Computed values

zinc-blende GaAs (space group F-43m) | GW (G0W0@PBE) | calculated E_gap: 0.9 eV; vs lab value: band gap 1.42 eV (zincblende, 300 K, spectroscopic ellipsometry)
rock-salt CsH (space group Fm-3m) | PBEsol | reciprocal of the direction-averaged inverse hole effective mass: 0.615 m₀ | G_VRH: 7.52 GPa | isotropic Young's modulus in the Voigt–Reuss–Hill (VRH) scheme: 18.13 GPa | c11: 26.51 GPa | c12: 2.12 GPa | c44: 5.39 GPa
AlBNP (space group P3m1), -1.5% [1-100] uniaxial strain | PBE | lowest zone-center optical phonon frequency (negative if imaginary): 183.8 cm^-1
TiF2 (space group Fm-3m) | HSE06 | max. atomic spin moment ms: 1.472 Bohr magnetons
GaB2P3 (space group P3m1) | PET-OMAD-S (machine-learned potential) | G_VRH: 62.47 GPa | isotropic Young's modulus in the Voigt–Reuss–Hill (VRH) scheme: 160.3 GPa | c11: 219.0 GPa | c12: 61.71 GPa | c13: 71.98 GPa | c33: 264.4 GPa
Al2PAs (space group P-4m2), +2% biaxial strain in the (001) plane, other dimensions held | WC | electron effective mass: 0.29 m₀
dolomite CaMgC2O6 (space group R-3), pressurized to 6 GPa | HSE06@PBE | calculated direct band gap: 7.776 eV
delafossite AgInO2 (space group R-3m), +1% biaxial strain in the (0001) plane | HSE06@PBE | calculated direct band gap: 2.551 eV; vs lab value: unstrained AgInO2 (3-layer polytype, R-3m): smallest direct gap 3.0 eV (powder, diffuse reflectance)
alpha-MoB2 (space group P6/mmm), pressurized to 12 GPa | PBEsol | average DOS within approximately ±0.2 eV of the Fermi level: 0.463 states/eV per atom | mean Fermi speed: 6.841 10⁵ m/s | polarization-averaged intraband plasma energy: 8.637 eV | ωp (basal plane): 8.239 eV | intraband plasma energy for polarisation parallel to the c axis: 9.383 eV | orientationally averaged ρλ figure of merit: 5.004 10⁻¹⁶ Ω m²
alpha-GeTe (space group R3m), pressurized to 1 GPa | PBEsol (remark: doubtful: the gap is so narrow that the bands may be inverted) | electron effective mass: 0.07 m₀
RuGa (space group Pm-3m), in the unit cell of RuSi | PBEsol | average DOS within approximately ±0.2 eV of the Fermi level: 0.787 states/eV per atom | mean Fermi speed: 5.254 10⁵ m/s
B1 MgS | LAK | electron effective mass: 0.36 m₀